Calculated properties

| crystal | space group | system | experiment | theory | remark | cell volume per atom [Å³/atom] |
|---|---|---|---|---|---|---|
| Ga2TeS | Fmmm, #69 | under 4.5 GPa pressure | - | r2SCAN | - | 22.6 |
| HZO | P2_1, #4 | - | - | PBE | - | 11.8 |
| cubic cesium lead bromide | - | - | volume = 40.45 Å³/atom (diffraction) | r2SCAN | - | 42.0 |
| CdHg2Se3 | P3m1, #156 | - | - | PBE | - | 30.4 |
| IrNiSi2 | Pmn2_1, #31 | - | - | PET-OMat-S (machine-learned potential) | - | 13.5 |
| In3GaAl2N6 | Cm, #8 | +2.4% (001) biaxial strain | - | MACE-MPA-0 (machine-learned potential) | - | 13.7 |
| Al2PAs | R3m, #160 | +2.4% (0001) biaxial strain | - | PBE | - | 23.0 |
| Ga2Al2PAs3 | Cm | -1% uniaxial strain along [100] | - | MACE-MPA-0 (machine-learned potential) | - | 22.7 |
| Ti2RhAl | P4/mmm, #123 | - | - | PET-OMat-S (machine-learned potential) | - | 15.6 |
| indium monotelluride | P6_3/mmc, #194 | - | InTe (Fm-3m): volume = 29.22 Å³/atom (diffraction) | r2SCAN+D3(BJ) | - | 36.1 |
| MoSTe | R3m, #160 | - | - | PBE+D3(BJ) | - | 20.4 |
| Ag10Cu2Sn3Sb | Pm, #6 | uniaxial [010] strain of +0.8% | - | MACE-MPA-0 (machine-learned potential) | - | 18.8 |
| KCrSe2 | R3m, #160 | - | - | PET-OMat-S (machine-learned potential) | - | 24.0 |
| TiTa2NbC4 | P2/m | -0.75% biaxial strain in the (001) plane | - | PBEsol | - | 10.6 |
| Pt2SSe3 | P2_1/m, #11 | uniaxial [001] strain of -0.5% | - | GFN1-xTB (tight binding) | doubtful: it relaxed to a cell whose proportions differ from the given one's by over 8% | 19.2 |
| HfWTi2O8 | Cm | - | - | PET-MAD-S 1.6 (machine-learned potential) | - | 12.8 |
| Rb2Co3ZrF12 | R-3m, #166 | - | - | PBE+U | - | 17.5 |
| manganese(II) sulfide | R-3m, #166 | +0.8% (0001) biaxial strain | unstrained MnS (F-43m): volume = 21.95 Å³/atom (diffraction) | PBEsol | - | 16.1 |
| RuNi3Si4 | R3, #146 | - | - | PET-OMat-S (machine-learned potential) | - | 11.8 |
| Zr4HfO10 | Immm, #71 | under 12 GPa pressure | - | PBEsol | - | 10.3 |
| Ti2CN | P4/mmm | +3% biaxial strain in the (001) plane | - | PBE | - | 10.3 |
| Co3Cu | I4/mmm, #139 | +0.8% (110) biaxial strain | - | PBEsol | - | 10.8 |
| MnNi3Al2 | P4/mmm, #123 | - | - | PET-OMat-S (machine-learned potential) | - | 12.1 |
| Cd3ZnS3Se | Pm, #6 | - | - | PET-MAD-S 1.6+D3(BJ) (machine-learned potential) | - | 24.2 |
| HfGeSiN4 | Cm, #8 | - | - | PET-OMat-S+D3(BJ) (machine-learned potential) | - | 10.7 |
| TiAgAl2 | Fm-3m, #225 | - | - | PBE | - | 16.5 |
| KScO2 | R-3m, #166 | - | - | PBE | - | 14.0 |
| potassium telluride | Fm-3m, #225 | under 1 GPa pressure | K2Te (Fm-3m) at ambient pressure: volume = 45.15 Å³/atom (diffraction) | PBEsol | - | 41.7 |
| HfTi7Si7Ge | Pm | - | - | PBEsol | - | 14.9 |
| InGaTe2 | Pmn2_1, #31 | - | - | PBEsol | - | 27.1 |
| PbCdSe2 | R-3m | - | - | revPBE | - | 27.7 |
| AlBN2 | Amm2, #38 | under 4 GPa pressure | - | PBE+D3(BJ) | - | 9.9 |